When Pd8Sn2Bi (C2/m) is calculated with HSE06 hybrid DFT, the density of electronic states g(E) within roughly 0.4 eV on either side of the Fermi level is 0.333 states/eV per atom. We ran DFT-LDA on TaOsAgO6 (P312) (ε_biax = -1% in the (0001) plane) and found that its magnetization M is 0.14 μB/atom. When Y2MnZrS6 (R3) (parallel spins) is calculated with PBEsol+U, the magnetization M is 0.50 μB/atom. When Mn2Ru4SiGe (P4/mmm) is calculated with optB88-vdW, the density of electronic states g(E) within roughly 0.2 eV on either side of the Fermi level is 0.579 states/eV per atom, the spin polarization around the Fermi energy is 94.26 % and the highest spin magnetic moment among all atomic sites is 2.979 μ_B. When Mo6MnFeAl4C4 (Cm) (+0.8% uniaxial strain along [010]) is calculated with r2SCAN meta-GGA (remark: doubtful), the atomic volume is 12.7 Å³/atom. We ran BEEF-vdW on Nb3Au (Pm-3n) (-2.4% biaxial strain in the (001) plane) and found that its computed bandgap energy is 0.00 eV. As measured, unstrained Nb3Au (Pm-3n) has a band gap of 0 eV (a metal, no gap). When Ta2Cr3Ru (R-3m) is calculated with AM05, the density of electronic states g(E) within roughly 0.2 eV on either side of the Fermi level is 1.466 states/eV per atom. We ran HSE12s on CrRh2 (I4/mmm) and found that its computed bandgap energy is 0.00 eV. We ran r2SCAN meta-GGA on Fe7SnAl4 (P-3m1) and found that its magnetization M is 1.37 μB/atom. When Mn3FeB3C (Pm) is calculated with HISS, the density of electronic states g(E) within roughly 0.2 eV on either side of the Fermi level is 0.183 states/eV per atom, the spin polarization around the Fermi energy is -7.92 % and the highest spin magnetic moment among all atomic sites is 3.137 μ_B. When SrCu2Se4 (I41/a) (+3.6% biaxial strain in the (001) plane) is calculated with HSE06 hybrid DFT, the computed bandgap energy is 0.00 eV. We ran r2SCAN meta-GGA on NaCl (R3m) (+1.5% biaxial strain in the (11-20) plane) and found that its strain along the (11-20) plane normal is -1.996 %. We ran DFT (PBEsol) on Y5LiIn4 (P4/mmm) and found that its atomic volume is 25.2 Å³/atom. When CaIrPd (Imma) is calculated with DFT (PBEsol), the E_form is -0.51 eV per atom. We ran PBEsol+DMFT on FeRu7 (Fm-3m) and found that its computed bandgap energy is 0.00 eV. We ran PET-MAD-S 1.6 (machine-learned potential) on Sn2As2Se5 (P3m1) (remark: doubtful: it includes the strain energy of another functional's geometry) and found that its energy relative to the P-3m1 ordering with 29% unlike pairs is -5.370 meV per atom. When CaFe2C2 (I4/mmm) (at 6 GPa) is calculated with DFT (PBEsol), the density of electronic states g(E) within roughly 0.2 eV on either side of the Fermi level is 0.561 states/eV per atom. We ran MS1 on La2Ni4CoSi3 (P-4m2) (sheared by +5.4% between the [100] and [001] axes) and found that its magnetization M is 0.21 μB/atom. We ran r2SCAN meta-GGA on ScNiAl2 (Cmcm) and found that its density of electronic states g(E) within roughly 0.2 eV on either side of the Fermi level is 0.401 states/eV per atom. When BaMg2P2O8 (P-3) ((0001) in-plane biaxial strain of -3%, no out-of-plane cell relaxation) is calculated with r2SCAN meta-GGA, the electron effective mass m* is 0.54 mₑ. We ran DFT (PBEsol) on AuAgPd6In4 (P3m1) and found that its atomic volume is 16.7 Å³/atom. We ran DFT-LDA on PdNiSn2 (P4mm) (+4.5% biaxial strain in the (001) plane) and found that its density of electronic states g(E) within roughly 0.2 eV on either side of the Fermi level is 0.479 states/eV per atom and its ⟨vF⟩ is 5.037 10⁵ m/s. When BaLuP2O8 (P-3m1) is calculated with HSE03+SOC, the computed bandgap energy is 0.00 eV. We ran rSCAN on Tl2O6BrCl (R3m) and found that its computed bandgap energy is 4.50 eV. When anatase TiO2 (ε_biax = -3% in the (001) plane) is calculated with DFT (PBEsol), the static εr is 32.2. In experiments on unstrained TiO2 (anatase, I41/amd), the static permittivity is 31 (average over directions). When HfCrRuAl (F-43m) (↑↑↓↓ spin order) is calculated with MN12-SX, the magnetization M is 0.00 μB/atom. When Sc5SeO4 (R-3m) is calculated with DFT (PBEsol), the bulk modulus K is 159 GPa. When NaPuCO5 (P63/mmc) is calculated with PBEsol+SOC, the highest spin magnetic moment among all atomic sites is 2.973 μ_B and the magnitude of the largest atomic orbital magnetic moment is 2.136 μ_B. When V3Te2Se4 (Cm) (-1% uniaxial strain along [010]) is calculated with TASK, the density of electronic states g(E) within roughly 0.2 eV on either side of the Fermi level is 0.460 states/eV per atom. We ran HSE06 hybrid DFT on CrAl (Fd-3m) (ε_biax = -1.5% in the (110) plane) and found that its computed bandgap energy is 0.88 eV. When CoPt3 (I4/mmm) is calculated with PET-OMat-S (machine-learned potential) (remark: without LO-TO splitting), the highest phonon wavenumber at q = 0 (without LO–TO splitting) is 186 cm-1. We ran MGGAC on LiNbFeSn (F-43m) and found that its electron effective mass m* is 0.44 mₑ.